Q: What does r²SCAN give for cubic BaSnO3 in Pm-3m?
A: The static permittivity is 18.3.
In the lab, it shows a static permittivity of 18 (cubic perovskite).

Q: What does vdW-DF3-opt2 give for blue gold (In2Au)?
A: The volume is 24.2 Å³/atom.
In experiments on it, the volume is 22.91 Å³/atom (diffraction).

Q: What does r²SCAN+D4 give for K3Ta2AsSe11 in Cc?
A: The lattice constant a is 14.966 Å, the lattice constant b is 12.985 Å, the lattice constant c is 9.985 Å and the cell angle β is 100.49 degrees.

Q: What does PBE+D3 give for CsBiGeS4 in P21/c?
A: The lattice constant a is 6.539 Å, the lattice constant b is 6.800 Å, the lattice constant c is 19.048 Å and the cell angle β is 111.47 degrees.

Task: estimate the rev-vdW-DF2 result for RhCeAs in Pnma, orthorhombic.
Answer: net moment 0.00 μB/atom

Task: estimate the vdW-DF-cx result for Ti2CS MAX phase.
Answer: longitudinal speed of sound 8.98 km/s, transverse speed of sound 5.48 km/s and Debye temperature 781 K
Measurements on Ti2CS (P63/mmc) find a longitudinal speed of sound of 8180 m/s (polycrystal), a transverse speed of sound of 5.2 km/s (hexagonal 211 MAX phase, ceramic, 300 K, ultrasonic echo-pulse) and a Debye temperature of 765 K (hexagonal 211 MAX phase, ceramic, calorimetric, specific heat).

Task: estimate the HSE06+D3 result for fluorite CaF2.
Answer: calculated least direct gap 9.80 eV
Experimentally, it has a smallest direct gap of 12.1 eV (far-UV reflectance).

Q: What does PBE+D3 give for NiBaF4 in Cmc2_1, orthorhombic?
A: The lattice constant a is 4.182 Å, the lattice constant b is 14.606 Å and the lattice constant c is 5.823 Å.
In the lab, it shows a = 4.159, b = 14.492, c = 5.808 Å (296 K, diffraction, on the paper's own axes).

Task: estimate the RPBE result for ZnErCsSe3 in Cmcm, orthorhombic.
Answer: lattice constant a 4.225 Å, lattice constant b 16.796 Å and lattice constant c 11.109 Å
Experimentally, ZnErCsSe3 (Cmcm) has a = 4.117, b = 15.816, c = 10.857 Å (153 K, diffraction, on the paper's own axes).

Q: What does r²SCAN+D4 give for KB6 in Pm-3m?
A: The lattice constant a is 4.200 Å.
Experiment gives it a = 4.232 Å.

Q: What does revTPSS give for tetragonal Mn2B?
A: The energy of formation is -0.48 eV/atom.
Measurements on it find a formation enthalpy of -91.6 kJ/mol, or -0.316 eV/atom (tetragonal, 298 K).

Q: What does rVV10 give for B20 AlPt in P2_13, cubic?
A: The lattice constant a is 4.954 Å.
When it is measured, a = 4.863 Å (FeSi type, powder XRD with LaB6 standard).

Q: What does optB88-vdW give for Magnéli phase Ti4O7?
A: The lattice constant a is 5.601 Å, the lattice constant b is 6.916 Å, the lattice constant c is 7.140 Å, the cell angle α is 64.26 degrees, the cell angle β is 71.31 degrees and the cell angle γ is 75.31 degrees.
In the lab, it shows a = 5.593 Å (X-ray diffraction, on the paper's own axes).

Task: estimate the BLYP result for dhcp La in P63/mmc.
Answer: spin moment of La 0.00 μB

Task: estimate the vdW-DF3-opt2 result for Re2Cd2O7 in Fd-3m, cubic.
Answer: energy of formation -1.51 eV/atom

Q: What does r²SCAN give for GdLiF4 in I4_1/a, tetragonal?
A: The isotropic shear modulus is 31.6 GPa, the isotropic Young's modulus is 84.2 GPa, the isotropic Poisson's ratio is 0.332, the elastic constant C11 is 116 GPa, the elastic constant C12 is 56.5 GPa and the elastic constant C13 is 64.5 GPa.